Simulation summary

## NbTiSiGe [Pmmm]
PET-OMAD-S (machine-learned potential) results
bulk modulus: 145 GPa

## α-PbO2-type SnO<sub>2</sub>
PBEsol results
bulk modulus: 183 GPa
experiment: bulk modulus = 199 GPa (powder, X-ray diffraction in a diamond anvil cell)